Formula; Space group; System; Method; Remark; Result; measured
MnFePt2Ni4; Pmm2; +0.8% biaxial strain in the (001) plane; CHGNet 0.3.0 (machine-learned potential); -; "elastic strain energy 0.405 meV/atom; direction-averaged in-plane stress σ_ip (positive for tension) 0.660 GPa"; -
Cd7S2Se2Te3; R3m; -; PET-OMat-S+D3(BJ) (machine-learned potential); -; V/N 30.1 Å³/atom; -
Pd2AuTl; P42/mmc; -; DFT (r2SCAN); -; "unit-cell parameter a 6.753 Å; lattice parameter c 6.122 Å; density 14.61 g/cc; average nearest-neighbour interatomic distance 2.830 Å; minimum distance from Au to its nearest neighbors 2.824 Å; longest Au–neighbour distance in the first coordination sphere 3.376 Å"; -
Pt-Cu-Al compound Pt₂CuAl₄; C2/m, monoclinic; on the lattice of Ni2CuAl4; HSEsol; -; computed E_gap 0.00 eV; -
lanthanum iron silicide (LaFeSi); P4/nmm, tetragonal; -1.5% biaxial strain in the (100) plane; r²SCAN+SOC; -; computed E_gap 0.00 eV; -
tin(II) sulfide (SnS); P-6m2, hexagonal; -; PET-OMat-S (machine-learned potential); -; V/N 25.1 Å³/atom; SnS (Pnma): volume = 24.19 Å³/atom (diffraction)
Cd₇S₅SeTe; R3m, rhombohedral; -; MACE-MPA-0 (machine-learned potential); -; E_form -0.46 eV per atom; -
Hf-Ni-Pd-Al compound Hf₄NiPd₇Al₄; P-43m, cubic; -; r²SCAN+rVV10; -; V/N 15.8 Å³/atom; -
magnesium mercury sulfide (MgHgS₂); P3m1, trigonal; -; hybrid DFT (HSE06); -; V/N 24.3 Å³/atom; -
In₄Al₂NP₅; Pm, monoclinic; -; MACE-MPA-0 (machine-learned potential); -; lowest optical phonon frequency at Γ (imaginary shown as negative) 55.69 cm^-1; -
Ti₄Nb₄Ta₄CoCu₃; P-43m, cubic; -; DFT (r2SCAN); -; "DOS within ~0.4 eV of E_F 0.911 states/eV per atom; spin polarization near the Fermi level 1.55 %; maximum site-projected spin moment 1.539 μ_B"; -
Cu-Ga compound Cu₄Ga; I-42m, tetragonal; -; BEEF-vdW; -; DOS within ~0.2 eV of E_F 0.394 states/eV per atom; -
Ti₄MoWSe₂Te₁₀; Cm, monoclinic; -3% uniaxial strain along [010]; r²SCAN+rVV10; -; "DOS within ~0.4 eV of E_F 0.683 states/eV per atom; elastic strain energy 6.113 meV/atom; uniaxial tensile stress (negative in compression) -2.535 GPa"; -
bismuth antimonate (BiSbO₄); I4₁/amd, tetragonal; -; DFT (r2SCAN); -; V/N 15.9 Å³/atom; BiSbO4 (C2/c): volume = 12.86 Å³/atom (293 K, diffraction)
zirconium titanium boride (ZrTi₃B₂); P-1, triclinic; +1.5% biaxial strain in the (100) plane, other dimensions held; hybrid DFT (HSE06); -; "DOS within ~0.4 eV of E_F 0.453 states/eV per atom; elastic strain energy 7.442 meV/atom; direction-averaged in-plane stress σ_ip (positive for tension) 5.494 GPa"; -
orthorhombic perovskite potassium niobium oxide; -; at 7.5 GPa; hybrid DFT (HSE06); -; "unit-cell parameter a 3.920 Å; b-axis length 5.592 Å; lattice parameter c 5.605 Å; density 4.865 g/cc; average nearest-neighbour interatomic distance 2.062 Å; minimum distance from Nb to its nearest neighbors 1.876 Å"; "KNbO3 (Amm2) at ambient pressure: density = 4.59 g/cm³ (298 K); KNbO3 (perovskite, Amm2): a = 4.007 Å (on the paper's own axes)"
zinc tantalate (ZnTa₂O₆); P4₂/mnm, tetragonal; -; DFT-PBEsol; -; V/N 11.5 Å³/atom; ZnTa2O6 (Pbcn): volume = 11.32 Å³/atom (diffraction)
silver cobalt chloride (AgCoCl₃); Cmc2₁, orthorhombic; -; PET-OMat-S+D3(BJ) (machine-learned potential); -; E_form -0.71 eV per atom; -
UAsSe; I4/mmm, tetragonal; -; SevenNet-l3i5 (machine-learned potential); without LO-TO splitting; highest optical phonon frequency at Γ 168 cm^-1; -
niobium tin platinum sulfide (NbSnPtS₆); P3m1, trigonal; -; r²SCAN+rVV10; -; "density 5.379 g/cc; average nearest-neighbour interatomic distance 2.477 Å; unit-cell parameter a 3.532 Å; lattice parameter c 17.12 Å; mean Nb-site bond distance (CN = 6) 2.508 Å"; -
C₇H₈S; P2₁, monoclinic; +1.2% biaxial strain in the (010) plane; r²SCAN+D3(BJ); -; V/N 10.3 Å³/atom; -
indium gallium aluminum phosphide (In₃Ga₂AlP₆); Pm, monoclinic; +4.5% shear strain between [010] and [100]; HSE06@PBE; -; computed minimum direct band gap 1.768 eV; -
C₄H₁₂I₄N₂; P-1, triclinic; at 3 GPa; r²SCAN+D3(BJ); -; V/N 12.4 Å³/atom; C4H12I4N2 (P-1) at ambient pressure: volume = 14.74 Å³/atom (295 K, diffraction)
CaCdOS; P6₃mc, hexagonal; +1.5% uniaxial strain along [0001]; WC; -; computed minimum direct band gap 1.533 eV; -